Calculated properties

Compound  Symmetry  expt.  Method  Result
monoclinic KUBr6  C2/m, #12  -  r2SCAN+rVV10  magnetization M 0.0 μB/atom
CsGeSbBr6  P312  -  r2SCAN+rVV10  theoretical lowest direct bandgap 3.04 eV; theoretical band gap with SOC 2.85 eV
monoclinic Pb2Pd(SeO3)2Cl2  P21/c, #14  band gap 1.96 eV (powder, diffuse reflectance absorption edge)  HSE06 hybrid DFT  theoretical VBM–CBM gap 3.0 eV
orthorhombic BiCuO3  Pnma, #62  -  r2SCAN + spin-orbit coupling  SOC-induced valence-band spin splitting 0.00 meV; coefficient α of the SOC-induced valence-band spin splitting 0.00 eV Å; conduction-electron spin splitting 0.00 meV; conduction-band spin-splitting coefficient α 0.00 eV Å
Na2SrIrO4  I-4m2  -  r2SCAN meta-GGA  Ir–O nearest-neighbor distance 1.90 angstrom; Na–O nearest-neighbor distance 2.25 angstrom; Sr–O nearest-neighbor distance 2.65 angstrom
cubic VFeCoZn  F-43m, #216  -  r2SCAN meta-GGA  mean V Bader volume 10.1 Å^3; mean Fe Bader volume 12.6 Å^3; mean Co Bader volume 13.0 Å^3; mean Zn Bader volume 11.8 Å^3
cubic Pu3Sb  Pm-3m, #221  -  r2SCAN+rVV10  formation energy -0.6 eV atom⁻¹
In2Ga7Sn  Cmmm  -  r2SCAN meta-GGA  ρλ along the worst axis 14.5 ×10⁻¹⁶ Ω m²